PBE+D3(BJ) predicts that orthorhombic W₂Se₃Te (Imm2) (biaxially strained by -1% in the (010) plane) has a volume per atom of 20.7 Å³ per atom.
SevenNet-l3i5 (machine-learned potential) gives trigonal MgZn₂S₃ (P3m1) a volume per atom of 21.2 Å³ per atom.
PET-OMat-S (machine-learned potential) predicts that dhcp iron has a volume per atom of 10.4 Å³ per atom. When Fe (Im-3m) is measured, the volume is 11.64 Å³/atom (10 K, diffraction).
PET-OMAD-S+D3(BJ) (machine-learned potential) predicts that Cd4Zn2Se3Te3 (Cm) (-1.2% uniaxial strain along [010]) has a volume per atom of 27.9 Å³ per atom.
rigid-ion Morse (force field) gives monoclinic MgZnO₂ (Cm) a volume per atom of 11.8 Å³ per atom.
r2SCAN meta-GGA gives rhombohedral TlGa₃AlSb₅ (R3m) a volume per atom of 30.6 Å³ per atom.
PBE+U predicts that tetragonal Hg₃Fe₄O₆F₆ (I4̄2m) has a volume per atom of 19.6 Å³ per atom.
MACE-MPA-0 (machine-learned potential) gives trigonal HfMoN₂ (P3̄m1) a volume per atom of 11.3 Å³ per atom.
PBE+D4 predicts that monoclinic MgH₄ZnO₄ (P2/m) (biaxially strained by +1.2% in the (100) plane) has a volume per atom of 8.4 Å³ per atom.
PBE+U gives orthorhombic VReO₄ (Cmcm) a volume per atom of 10.9 Å³ per atom.
DFT (PBE) gives orthorhombic Lu₅Fe₂In₄ (Pbam) a volume per atom of 22.5 Å³ per atom.
SevenNet-0 (machine-learned potential) gives orthorhombic PtNiAgCu₅ (Pmm2) (uniaxial strain ε = +0.75% along [001]) a volume per atom of 12.9 Å³ per atom.